Crystal, Symmetry, System, measured, Method, Remark, Result
Cs2I3BrF2, I4mm, -, -, GGA-PBEsol, -, elastic constant C11 17.08 GPa; elastic constant C12 8.86 GPa; elastic constant C13 6.77 GPa; elastic constant C33 52.63 GPa; elastic constant C44 -0.21 GPa
Cs2UI6, P-3m1, -, -, GGA-PBEsol, -, crystallographic density Dx 5.233 g/cm^3; avg. NN distance rNN 3.212 angstrom; lattice parameter along the a axis 8.240 angstrom; length of lattice vector c 6.828 angstrom; mean radius of the first coordination shell around the iodine site 2.972 angstrom
Ag3Mn3VS8, R-3m, (0001) in-plane biaxial strain of +0.75%, -, HISS, -, average volume per atom 19 Å3/atom
Ce5P4S, Immm, -, -, GGA-PBEsol, -, crystallographic density Dx 6.158 g/cm^3; avg. NN distance rNN 2.845 angstrom; lattice parameter along the a axis 4.030 angstrom; unit cell dimension b 5.694 angstrom; length of lattice vector c 20.13 angstrom; mean Ce-site bond distance (CN = 6) 2.848 angstrom
HgGaSbSe, R3m, -, -, SG4, -, formation energy from the elements -0.2 eV/atom
Ne, Im-3m, -, "Ne (solid, Fm-3m): band gap = 21.6 eV", r2SCAN+D3(BJ), -, computed bandgap 13.2 eV
HfScIr2, P4/mmm, -, -, MS-B86bl, doubtful: it includes the strain energy of another functional's geometry, energy difference ΔE with respect to the Fm-3m ordered configuration 1.243 meV/atom
CoNi3Cu4, P4mm, -, -, GGA-PBEsol, -, 589 nm reflectivity 68.05 %; real refractive index (589 nm) 2.072; 589 nm extinction coefficient 4.063; real refractive index (193 nm) 1.146; 193 nm extinction coefficient 1.906
NbI5, P-1, at 6 GPa, -, r2SCAN+D3(BJ), doubtful, electron effective mass m* 1.39 mₑ
Tl2PbMo2O8, R-3m, -, -, GGA-PBEsol, -, computed bandgap 3.2 eV
CdHgSSe, P3m1, -, -, RPA@r2SCAN, doubtful: it includes the strain energy of another functional's geometry, formation energy from the elements -0.5 eV/atom
CGeSi, P-3m1, -, -, GGA-PBEsol, -, formation energy from the elements 1.2 eV/atom
tau-MnAl, P4/mmm, -, -, HSE06, -, computed bandgap 0.0 eV
Ag8Ni, I4/mmm, +3% biaxial (001) strain at constant perpendicular cell length, -, MVS, doubtful, DOS within ~0.2 eV of EF 0.336 states/eV per atom
L12 Pt3Ag, Pm-3m, +2.25% uniaxial strain parallel to [111], unstrained Pt3Ag (Pm-3m): volume = 14.83 Å³/atom (diffraction), EAM (force field), -, average volume per atom 15 Å3/atom
ZnCN2, P63/mmc, -, ZnCN2 (I-42d): band gap = 4.32 eV (indirect gap), evGW0@r2SCAN, -, computed bandgap 3.9 eV
AgGaS2, P3m1, -, AgGaS2 (I-42d): band gap = 2.73 eV, OFR2, -, computed lowest direct bandgap 1.271 eV
Mg2Pb2P3As, C2, -, -, PBEsol+D3, doubtful: it includes the strain energy of another functional's geometry, formation energy from the elements -0.1 eV/atom
V7Ge, Pm-3, -, -, HSE06, -, formation energy from the elements -0.2 eV/atom
FeCoNi2, I4/mmm, (001) in-plane biaxial strain of +1.2%, -, r²SCAN, -, net spin moment 1.5 μB per atom
Ga3B2As4Sb, Cm, -, -, HSE06, -, computed bandgap 1.3 eV
La3LuSc2O9, P3m1, (0001) in-plane biaxial strain of -1%, -, SevenNet-0 (machine-learned potential), -, average volume per atom 14 Å3/atom
C9H5N, P-1, (001) in-plane biaxial strain of +1.5%, -, r2SCAN+D3(BJ), -, energy relative to the unstrained structure 0.248 meV/atom; mean in-plane stress (negative in compression) 0.248 GPa
La4InSnGe4, P4/m, -, -, GGA-PBEsol, -, formation energy from the elements -0.8 eV/atom
Cr4Zn2CAs, P-3m1, -, -, LDA, -, DOS within ~0.2 eV of EF 1.068 states/eV per atom; highest spin moment of any atom 0.000 μB
AgAlO2, R-3m, lattice fixed to that of AgGaO2, -, SevenNet-0 (machine-learned potential), -, elastic constant C44 26.15 GPa; VRH Poisson's ratio 0.299; polycrystalline longitudinal elastic wave velocity vl 5.577 km/s; polycrystalline transverse sound velocity 2.985 km/s; Debye characteristic temperature from elastic data 427.1 K
K3In2Br5, I4/mmm, (100) in-plane biaxial strain of -2.4%, -, r²SCAN, -, average volume per atom 35 Å3/atom
V4AlB5, Amm2, P = 1.5 GPa, -, GGA-PBEsol, -, average volume per atom 9 Å3/atom
HTT La2NiO4, -, +4.5% uniaxial strain parallel to [001], unstrained La2NiO4 (I4/mmm): volume = 13.52 Å³/atom (diffraction), SevenNet-l3i5 (machine-learned potential), not the ground state, average volume per atom 14 Å3/atom
Ni2Ge, P63/mmc, +1.6% uniaxial strain parallel to [11-20], -, PET-OMAD-S (machine-learned potential), -, energy relative to the unstrained structure 1.235 meV/atom; tension-positive uniaxial stress 2.207 GPa
MnFe2Co4Ni2, P3m1, -, -, HSE06, -, computed bandgap 0.0 eV
Mn2Ru4SiGe, P4/mmm, lattice fixed to that of Mn2Co4SiGe, -, GGA-PBEsol, -, incompressibility 490 GPa